{"compound": "Ti2CSi", "space_group": "R-3m", "system": "under biaxial strain of +1.5% in the (10-10) plane", "method": "DFT-PBEsol", "density of states within about 0.2 eV of the Fermi level [states/eV per atom]": 0.501, "mean Fermi velocity [10⁵ m/s]": 3.848, "energy relative to the unstrained cell [meV/atom]": 6.133, "mean in-plane stress, positive in tension [GPa]": 4.899}
{"compound": "L10 CoPt", "method": "DFT-PBEsol", "density of states within about 0.2 eV of the Fermi level [states/eV per atom]": 1.099, "mean Fermi velocity [10⁵ m/s]": 3.940, "spin polarisation near the Fermi level [%]": -62.21, "largest spin moment on one atom [μB]": 1.855, "Drude plasma energy (mean over directions) [eV]": 7.026, "Drude plasma energy (in the basal plane) [eV]": 7.223, "measured": "ordered moment = 1.7 μB (for Co, on a powder)"}
{"compound": "SrZn2Sb2", "space_group": "P-3m1", "system": "pressure: 4 GPa", "method": "DFT (LDA)", "remark": "doubtful", "density of states within about 0.2 eV of the Fermi level [states/eV per atom]": 0.049}
{"compound": "NbMoS4", "system": "sheet, +0.75% uniaxial strain in its plane, at right angles to a shortest lattice vector", "method": "PW91", "density of states within about 0.2 eV of the Fermi level [states/eV per atom]": 0.481}
{"compound": "1T-CrTe2", "space_group": "P-3m1", "method": "rVV10", "density of states within about 0.2 eV of the Fermi level [states/eV per atom]": 0.529, "mean Fermi velocity [10⁵ m/s]": 5.029, "spin polarisation near the Fermi level [%]": 45.32, "largest spin moment on one atom [μB]": 2.670}
{"compound": "vanadium(IV) oxide", "system": "nanosheet", "method": "PBE+U", "density of states within about 0.2 eV of the Fermi level [states/eV per atom]": 0.098, "spin polarisation near the Fermi level [%]": 100, "largest spin moment on one atom [μB]": 1.093}
{"compound": "SnZr2Te6", "space_group": "P-3m1", "system": "keeping the SnPt2Te6 lattice", "method": "rev-vdW-DF2", "density of states within about 0.2 eV of the Fermi level [states/eV per atom]": 0.402}
{"compound": "Ti2Nb3N5", "space_group": "C2/m", "system": "ε = +2% along [100], all other strain components zero", "method": "DFT-PBEsol", "density of states within about 0.2 eV of the Fermi level [states/eV per atom]": 0.432, "energy relative to the unstrained cell [meV/atom]": 5.635, "uniaxial stress, positive in tension [GPa]": 9.263}